Zn2RbSb2 [I4/mmm, No. 139] was studied in r²SCAN, where its volume equals 29 Å³ per atom.
Ga2MoTi3 [P-3m1, No. 164] was studied in r²SCAN, where its mean surface energy of the equilibrium shape equals 2.29 J/m², its share of the equilibrium shape on its main form of face equals 27 %, its flatness of the equilibrium shape equals 1.024, its elongation of the equilibrium shape equals 1, its sphericity of the equilibrium shape equals 0.97 and its formation energy of a 5 nm particle equals -0.229 eV per atom.
Ta3ZrC4 [I4/mmm, No. 139] was studied in r²SCAN, where its formation energy equals -0.8 eV per atom.
Within r²SCAN+U, Li3Mn3Ti2O10 [C2/m] is found to have a density of 3.89 g/cm³ and an energy above competing phases of 66 meV/atom.
A dilute As solute in Nb2V2C3 [C2/m] was studied in r²SCAN, where its heat of solution of As equals 2.46 eV, its heat of solution of As at saturation equals 3.68 eV and its change of volume by one atom of As equals 10.1 Å³.
Within r²SCAN, a neutral Tl-site vacancy in Ga2TlHo6 [Immm, No. 71] (remark: 4f moments left out) is found to have a change of the net moment by a vacancy of 0.00 μB.
Mg2AsN3(001) [Cmc2_1, No. 36] was studied in r²SCAN (remark: may be polar), where its surface energy equals 1.8 J/m².
Cu at the Mg position in V2Mg3O8 [Cmce, No. 64] was studied in the study of a defect (r²SCAN, against HSE06's band edges), where its defect's formation energy in mid-gap, under the growth that favours it equals 0.29 eV.
Ti3CuGa2 [Cmmm] was studied in r²SCAN, where its largest atomic moment equals 0.80 μB, its magnetisation equals 0.00 T, its size of the spin polarisation at Fermi level equals 0.00 % and its lead of parallel spins over the best other order equals -6 meV per magnetic atom.
Within r²SCAN+rVV10, SnPd2Ca2 [C2/c, No. 15] is found to have a calculated band gap of 0.0 eV.
Within r²SCAN+U, Sr16Ni15FeO48 [Cm] is found to have a formation energy of -1.9 eV per atom.
Within r²SCAN, FeMo4Ta5(0001) [R-3m, No. 166] is found to have a surface energy of 3.2 J/m².
Within r²SCAN, the (130) surface of Hf3NiO [Cmcm] (no spin) is found to have a surface energy of 1.8 J/m².
CaCu2Ga2 [I4/mmm] was studied in r²SCAN, where its net magnetic moment equals 0.0 μB per atom.
The (101) surface of Sc2Ni3P4 [Cmce] (no spin) was studied in r²SCAN, where its surface energy equals 0.8 J/m².
Within r²SCAN, LaYSiO4(CN2) [P21/c] is found to have a formation energy of -2.6 eV per atom.
GdCo4B [P6/mmm] was studied in r²SCAN, where its volume equals 12 Å³ per atom.
Within r²SCAN+rVV10, TiGeSb [P4/nmm, No. 129] is found to have a surface energy of the lowest termination of the easiest face of 0.89 J/m² and a work function of the lowest termination of the easiest face of 4.51 eV.
Zr7N8 [P-1, No. 2] was studied in RPBE, where its adsorption energy of OH by RPBE equals -1.18 eV, its adsorption energy of CO by RPBE equals -0.66 eV and its adsorption energy of OH less that of CO by RPBE equals -0.52 eV.
Within r²SCAN, RuAl8Be8Si7N24 [P1, No. 1] is found to have a bulk modulus of 218 GPa.
Within r²SCAN+rVV10, ZnSiAsP [I212121] is found to have a density of 4.15 g/cm³, an energy above competing phases of 7 meV/atom and a cohesive energy of 3.60 eV/atom.
Pt3LaS4 [Pm-3n, No. 223] was studied in DFT-LDA, where its density equals 9.78 g/cm³ and its states at Fermi level equals 0.53 per eV per atom.
TiCa2O4(111) [Pbam, No. 55] (atoms: as cut) was studied in r²SCAN, where its semilocal ionisation energy equals 5.70 eV and its semilocal electron affinity equals 2.60 eV.
Within DD-r²SCANH with spin-orbit coupling, GaCd2CuTe4 [I-4, No. 82] is found to have a calculated band gap of 1.1 eV.
Within r²SCAN, M'-YTaO4 [P2/c] is found to have a calculated band gap of 4.6 eV. When it is measured, the band gap is 5.1 eV (powder, absorption edge and luminescence excitation).
Within HSE, AlAgSiSe4 [I-4, No. 82] is found to have a calculated band gap of 2.9 eV.
calcium ferrite-type Al2CaO4 [Pnma, No. 62] was studied in r²SCAN+rVV10, where its volume equals 9 Å³ per atom. Measurements on Al2CaO4 (P21/c) find a volume of 12.73 Å³/atom (diffraction).
WYN2 [Pnma, No. 62] was studied in r²SCAN, where its shear modulus equals 160 GPa and its Young's modulus equals 393 GPa.
rhombohedral perovskite NbKO3 was studied in r²SCAN+rVV10, where its volume equals 13 Å³ per atom. When NbKO3 (P4mm) is measured, the volume is 12.98 Å³/atom (diffraction).
Within r²SCAN, BiRhSr [Pnma, No. 62] is found to have a spin polarisation of the current, negative for the minority spin of 0.00 %, a lowest plasma frequency of any direction of 2.70 eV, a highest plasma frequency of any direction of 3.63 eV, a resistivity times mean free path of 20.9 10⁻¹⁶ Ω m², a resistivity times mean free path, along the best axis of 16.6 10⁻¹⁶ Ω m² and a resistivity times mean free path, along the worst axis of 27.0 10⁻¹⁶ Ω m².
Cu11Sb3(010) [Amm2, No. 38] was studied in r²SCAN, where its work function equals 4.6 eV.
Within r²SCAN, Ti2YN3 [Immm, No. 71] is found to have a formation energy of -1.8 eV per atom.